When Rb2NaCrF6 (Fm-3m) is measured, a = 8.418 Å (diffraction).
Q: What does DFT-PBE give for Rb2NaCrF6 (Fm-3m)?
A: The density is 3.809 g/cm³, the mean distance to the nearest neighbour is 2.201 Å, the lattice constant a is 8.562 Å and the mean distance from the Na site to its 6 nearest neighbours is 2.338 Å.

Task: estimate the DFT-PBE result for ZrGeO4 (Cmmm).
Answer: density 5.497 g/cm³, mean distance to the nearest neighbour 1.964 Å, lattice constant a 6.601 Å, lattice constant b 6.751 Å, lattice constant c 3.089 Å and mean distance from the Zr site to its 6 nearest neighbours 2.095 Å

Task: estimate the DFT-PBE result for Ba2ZrTiO6 (barium zirconium titanium oxide) (P4mm) (initial symmetry: Cm (No. 8)).
Answer: density 5.947 g/cm³, mean distance to the nearest neighbour 2.154 Å, lattice constant a 5.797 Å, lattice constant c 4.235 Å and shortest distance from Ti to another atom 1.806 Å

Experiment gives ScCd (Pm-3m) a = 3.513 Å (CsCl type, 298 K).
Q: What does DFT-PBEsol give for B2 ScCd (Pm-3m)?
A: The density is 6.170 g/cm³, the mean distance to the nearest neighbour is 3.019 Å, the lattice constant a is 3.486 Å and the mean distance from the Cd site to its 8 nearest neighbours is 3.019 Å.